Compound	Symmetry	System	measured	Method	Remark	Result
Al2 Ge1 Mg1 O6	P-3m1	(0001) plane strained biaxially by -0.8%	-	LDA	-	elastic strain energy 1.734 meV/atom; average of the two in-plane principal stresses (tension taken as positive) -3.402 GPa
Cr1 Pt2 Zn1	P4/mmm	-	-	SevenNet-l3i5 (machine-learned potential)	doubtful: it relaxed to a cell whose proportions differ from the given one's by over 8%	Debye temperature from elastic wave velocities 261.9 K
Nb1 Ru6 Ti5	Immm	-	-	PBEsol	-	density of states within about 0.4 eV of the Fermi energy 0.467 states/eV per atom; isotropic shear modulus μ (Hill approximation) 110.3 GPa; Young's modulus (Voigt–Reuss–Hill average) 286.7 GPa; Hill-averaged Poisson ratio 0.300; vL (polycrystal) 6.529 km s⁻¹; polycrystalline transverse sound velocity 3.493 km s⁻¹
O1 Zr3	P6_322	-	O1 Zr3 (R-3c): volume 17.83 Å³/atom (diffraction)	r2SCAN	-	cell volume per atom 18.0 A^3/atom
Cl6 Ge1 K2	I4/m	-	-	TPSSh	-	computed Eg 3.06 eV
Ba3 Ca1 Co2 O8	P-3m1	-	-	r2SCAN	not the ground state; doubtful	hole conductivity effective mass (directional harmonic mean) 1.907 mₑ
Co2Ag2CuIr	C2/m	-	-	HSE06	doubtful: it includes the strain energy of another functional's geometry	ΔHf 0.21 eV per atom
Ca3 Gd1 N1 P2	Immm	-	-	PBEsol	-	cell volume per atom 21.9 A^3/atom
hexagonal diamond silicon	-	-	Si (Fd-3m): smallest direct gap 3.48 eV; Si (phase not stated): hole mass 0.16 m_e (smallest effective mass)	HISS	-	computed minimum direct band gap 2.065 eV; hole conductivity effective mass (directional harmonic mean) 0.264 mₑ
Mo1 S4 Ta1	P-6m2	-	-	LDA	-	ΔHf -1.16 eV per atom
Ba2 Ca4 O8 Ti1	I4/mmm	-	-	rigid-ion Morse (force field)	-	cell volume per atom 16.5 A^3/atom
Sr2AuP	R3m	-	-	PBEsol	-	CBM effective mass 0.36 mₑ
Ag4 Al6 Ir1 Ni1	P4mm	-	-	r2SCAN	-	cell volume per atom 15.1 A^3/atom
Cu1 Ga2 Ta1	P4/mmm	-	-	HSE06	-	density of states within about 0.2 eV of the Fermi energy 0.162 states/eV per atom; ⟨vF⟩ 9.825 10⁵ m/s
Zr6CrAs2	P-62m	-	-	LDA	-	computed Eg 0.00 eV
KTlCl4	I41/a	+1.5% biaxial strain in the (100) plane	unstrained KTlCl4 (I41/a): a = 6.892, c = 15.327 Å (diffraction)	HSE06	-	c-axis lattice parameter 15.94 Å; crystal density 3.252 g/cm^3; average nearest-neighbour interatomic distance 2.582 Å; minimum first-shell coordination distance d_min of Cl 2.446 Å; distance from chlorine to the furthest atom in its first coordination sphere 2.447 Å; out-of-plane strain ε⊥ for the (100) orientation -1.351 %
CrMnSb2O8	Cmmm	-	-	optPBE-vdW	-	density of states within about 0.4 eV of the Fermi energy 0.192 states/eV per atom; electron spin polarization in an energy window around EF 55.79 %; maximum atom-resolved spin moment 3.510 μB
As1 Fe2 Ni9	P4/mmm	at a pressure of 5 GPa	-	LDA+SOC	-	density of states within about 0.4 eV of the Fermi energy 0.989 states/eV per atom; maximum atom-resolved spin moment 2.723 μB; largest absolute orbital contribution to an atom's magnetic moment 0.056 μB
ordered GaSe0.25S0.75	Pm	-	-	GW (G0W0@r²SCAN)	-	computed Eg 2.69 eV
As2 O2 Pt1	R-3m	-	-	HSE06	-	computed Eg 0.00 eV
Ca1 Cu3 Te4	P-43m	-	-	SevenNet-l3i5 (machine-learned potential)	without LO-TO splitting	ω_max(Γ) 242 cm⁻¹
Nb2 Ni1 W3	C2	at a pressure of 8 GPa	-	PBEsol	-	cell volume per atom 15.2 A^3/atom
potassium uranate	I4/mmm	(100) plane strained biaxially by +3%	-	PBEsol	without LO-TO splitting	ω_max(Γ) 672 cm⁻¹
Mn2FePb	P4/mmm	-	-	PBEsol+SOC	-	net magnetization 2.01 μ_B/atom